Ag₂SeTe₂ (space group C2/m), -3% biaxial strain parallel to (001) by M11-L -> DOS within ~0.2 eV of EF 0.568 states/eV per atom
C₃HfNbTa₂ (space group R3m) by r²SCAN -> cell parameter a 3.156 Å, lattice constant c 31.07 Å, density ρ 12.44 g/cc, average nearest-neighbor distance 2.216 Å
AuLaS₂ (space group Pnnm) by MACE-MPA-0 (machine-learned potential) -> average volume per atom 26 Å^3/atom
Pd₂W₃ (space group I4/mmm), +3% biaxial strain parallel to (110) by r²SCAN -> DOS within ~0.2 eV of EF 0.721 states/eV per atom, mean in-plane stress σ∥ (positive = tensile) 2.143 GPa
AlIn₆P₅Sb₂ (space group R3m), -1.2% biaxial strain parallel to (0001) by r²SCAN -> strain energy 3.248 meV per atom, mean in-plane stress σ∥ (positive = tensile) -1.578 GPa
Ag₂AsScSe₄ (space group Imma) by HSE -> calculated band gap Eg 0.4 eV
LiScTaCoCu2Al3 (space group Pm), +1.6% biaxial strain in the (001) plane by r2SCAN+SOC -> DOS within ~0.2 eV of EF 0.658 states/eV per atom
InO₈ScSe₂ (space group P3̄m1) by DD-RSH-CAM -> calculated band gap Eg 5.4 eV
AlIrO₄ (space group P4̄2₁m) by vdW-DF -> calculated band gap Eg 0.0 eV
Ag₆CdIn (space group P4/mmm) by r2SCAN+SOC -> formation enthalpy 0.0 eV/atom
La₃Li₂Sn₂ (space group Immm), -1.2% biaxial strain parallel to (001) by r²SCAN -> distance from Sn to its farthest first-shell neighbor 2.717 Å, out-of-plane strain normal to (001) 1.130 %
Ge₂MgSSe₂ (space group P3̄m1) by PET-MAD-S 1.6 (machine-learned potential) -> B0 63 GPa
Re4FeAl5 (space group P4/mmm) by PET-OMat-S (machine-learned potential) -> lowest zone-center optical phonon frequency (negative if imaginary) 66.69 cm^-1
Ag₂F₈Mg (space group I422) by GGA-PBEsol -> formation enthalpy -1.7 eV/atom
Cu₂GeSc₂Se₈Si (space group C2) by r²SCAN -> density ρ 4.351 g/cc, average nearest-neighbor distance 2.378 Å, cell parameter a 8.347 Å, unit-cell edge length b 10.40 Å, lattice constant c 8.345 Å, β (conventional cell) 90.01 deg
Sb2S3, sheet, -0.8% uniaxial strain along a shortest lattice vector by GGA-PBEsol -> electron affinity 4.2 eV
HfPt₂S₂Se₄ (space group P3m1), -2.4% biaxial strain parallel to (0001) by rev-vdW-DF2 -> calculated min. direct gap 0.913 eV
C₈H₄Cl₂N₂ (space group C2/c), pressurized to 4 GPa by rVV10 -> average volume per atom 10 Å^3/atom [experimental value: C8H4Cl2N2 (C2/c) at ambient pressure: volume 12.25 Å³/atom (120 K, diffraction)]
IrMoO₆Ru (space group P3m1), (0001) plane strained biaxially by -3.6%, remaining dimensions unchanged by HSE -> calculated band gap Eg 0.0 eV
Cu₂Pd₃W (space group P4/mmm), (001) plane strained biaxially by +2%, remaining dimensions unchanged by EAM (force field) -> strain energy 11.13 meV per atom, mean in-plane stress σ∥ (positive = tensile) 5.863 GPa
O₄Ru (space group C2/c) by r2SCAN+D3(BJ) -> calculated band gap Eg 2.6 eV
AlGaNb₂ (space group C2/c) by OFR2 -> DOS within ~0.4 eV of EF 0.365 states/eV per atom
TiVS3Se (space group Pm) by r²SCAN -> net magnetic moment μ 0.2 μB/atom
Pt₂Se₆Ti (space group C2/m), with the lattice vectors of SnPt₂Se₆ by rev-vdW-DF2 -> DOS within ~0.2 eV of EF 0.340 states/eV per atom
YRuIr (space group Imma), -3.6% biaxial strain in the (001) plane, other dimensions held by r²SCAN (remark: doubtful: the average over energy may be far from the value at the Fermi level itself, and can even change the other way) -> DOS within ~0.2 eV of EF 0.853 states/eV per atom
Mn₃Se₂Sn₂ (space group R3̄m), ferromagnetic (0001) sheets with alternating magnetization by GGA-PBEsol -> density ρ 7.857 g/cc, average nearest-neighbor distance 2.449 Å
Hf5Ag3 (space group P4/mmm) by PET-OMat-S (machine-learned potential) -> B0 108 GPa
As₂Cu₂GeHf₂Si (space group P4̄m2) by GGA-PBEsol -> lowest zone-center optical phonon frequency (negative if imaginary) 79.24 cm^-1
HfO₄Zr (space group P4̄m2), +1.2% biaxial strain parallel to (001) by r²SCAN -> calculated min. direct gap 4.697 eV
Hg₃STe₃Zn (space group R3m) by MACE-MPA-0 (machine-learned potential) -> B0 39 GPa
Al₅Cd (space group Pmma) by r²SCAN -> average volume per atom 17 Å^3/atom
In₂MgSe₂Te₂ (space group C2), -1.2% biaxial strain parallel to (001) by OFR2 -> harmonic average of the effective mass of holes over crystal directions 0.304 m0